Simulation summary

[r²SCAN] NaCrO(SO4) (C2/c): calculated band gap = 1.2 eV
[r2SCAN+U] Cr5F13 (C2/m): calculated band gap = 1.7 eV
[TASK] AgBe2AlO4 (P-3m1): calculated band gap = 2.9 eV
[r²SCAN] CrNa₂Te₂ (Immm): calculated band gap = 1.4 eV
[HSE06] ZnRbSb (P6₃/mmc): calculated band gap = 1.2 eV
[HSE06] Hf₅N₄S₄ (P2/m): calculated band gap = 1.5 eV
[HSE06] RbMn4AsS3 (I4mm): calculated band gap = 0.4 eV
[HSE06] YCsS₂ (R3m): calculated band gap = 3.3 eV
[HSE06] ScBa₂HO₃ (I4mm): calculated band gap = 5.0 eV
[PBE] Ba₂UO₁₀P₂ (C2/m): calculated band gap = 2.2 eV
[r2SCANh] TaAcRa₂O₆ (P1): calculated band gap = 4.5 eV
[HSE06] V₂O₅ (P2₁/m): calculated band gap = 3.5 eV [experiment: V2O5 (Pmmn): band gap 2.1 eV]
[HSE06] Li2TeCl6 (P-31m): calculated band gap = 3.3 eV
[PBE0] matlockite (PbClF) (P4/nmm): calculated band gap = 5.2 eV [experiment: optical gap 4.59 eV (single crystal, transmission edge)]
[HSE06] Rb₂SCl₆ (Fm-3m): calculated band gap = 2.7 eV
[r2SCAN+U] Cr₂EuO₄ (P2₁/m): calculated band gap = 0.6 eV